DFT results

DFT-LDA run on KGe3P3 (Pmc21) finished: volume = 24.0 Å³ per atom
GGA-PBEsol run on W3C (Pnma) finished: volume = 12.9 Å³ per atom
SevenNet-0 (machine-learned potential) run on SnHfC2O8 (I-4m2), at 1.5 gigapascals finished: volume = 9.6 Å³ per atom
GGA-PBE run on Ga2InAlSb4 (P-4m2), ε_biax = -1% in the (100) plane finished: volume = 31.3 Å³ per atom
DFT-LDA run on WC-type HfS (P-6m2) finished: volume = 16.3 Å³ per atom
GGA-PBE run on GaScN2 (P3m1) finished: volume = 13.2 Å³ per atom
LAK run on Cr3Si-type Mo3Si finished: volume = 15.1 Å³ per atom [observed: volume 14.61 Å³/atom (diffraction)]
GGA-PBE run on TiNbSiGe (Pmmm) finished: volume = 16.0 Å³ per atom
GGA-PBEsol run on AlW6SiC4 (P-6m2) finished: volume = 12.1 Å³ per atom
SevenNet-l3i5 (machine-learned potential) run on Pb3HfTi2O9 (P4mm) finished: volume = 14.2 Å³ per atom
GGA-PBEsol run on Sb (Pm-3m), at 4 gigapascals finished: volume = 27.1 Å³ per atom [observed: Sb (Pm-3m) at ambient pressure: volume 31.55 Å³/atom (diffraction)]
rVV10 run on GaN (P63/mmc), at 6 gigapascals finished: volume = 13.9 Å³ per atom [observed: GaN (P63mc) at ambient pressure: volume 11.52 Å³/atom (diffraction)]
rev-vdW-DF2 run on MoNbSSe3 (P3m1) finished: volume = 20.6 Å³ per atom
optB88-vdW run on ZnHg6SeTe6 (R3m), +1% axial strain in the [0001] direction finished: volume = 34.9 Å³ per atom
r²SCAN run on Ni4Pt3Ge3Si (P3m1) finished: volume = 14.2 Å³ per atom
GGA-PBEsol run on Co3RuSi4 (R3), ε_biax = +1% in the (0001) plane finished: volume = 11.4 Å³ per atom
GGA-PBE run on Mo7Ag (Im-3m) finished: volume = 15.9 Å³ per atom
GGA-PBEsol run on HfSi5N8 (F-43m) finished: volume = 9.1 Å³ per atom
SevenNet-l3i5+D3(BJ) (machine-learned potential) run on CO2 (P3221), at 10 gigapascals finished: volume = 7.1 Å³ per atom [observed: CO2 (Pa-3) at ambient pressure: volume 14.82 Å³/atom (150 K, diffraction)]
GGA-PBEsol run on HfNbC2 (P4/mmm), +3% biaxial strain in the (001) plane finished: volume = 12.1 Å³ per atom
GGA-PBE run on Ni2PdMn (P4mm) finished: volume = 12.9 Å³ per atom
DFT-LDA run on Ga3InN4 (P3m1), ε_biax = +0.5% in the (0001) plane finished: volume = 12.3 Å³ per atom
PET-OMat-S (machine-learned potential) run on RuIrSi4 (P4/mmm) (remark: doubtful: it relaxed to a cell whose proportions differ from the given one's by over 8%) finished: volume = 15.6 Å³ per atom
GGA-PBEsol run on gamma′-NiFe3N finished: volume = 10.3 Å³ per atom